DFT results

r2SCAN run on Ba3 H2 Ni4 P4 [I4/mmm, no. 139] finished: ΔEf = -0.69 eV/atom
r2SCAN+rVV10 run on Bi2 Hg1 Pb2 Te5 [R-3m, no. 166] finished: ΔEf = -0.31 eV/atom
r2SCAN+rVV10 run on Cs1 Ge4 H3 Se10 [R3, no. 146] finished: ΔEf = -0.34 eV/atom
r2SCAN run on O2 Ti1 [P2/m, no. 10] finished: ΔEf = -3.29 eV/atom; vs experimental value: O2 Ti1 (P42/mnm): formation enthalpy -943.9 kJ/mol (298 K, CODATA review of thermochemical data)
PBEsol run on Ca1 Lu1 Pd2 [Fm-3m, no. 225] finished: ΔEf = -0.75 eV/atom
r2SCAN run on Ca2NiAs [Cmcm] finished: ΔEf = -0.68 eV/atom
r2SCAN run on Br6 Na2 Ti1 [P-31m, no. 162] finished: ΔEf = -1.49 eV/atom
PBE run on MnAlB [Cmcm] finished: ΔEf = -0.32 eV/atom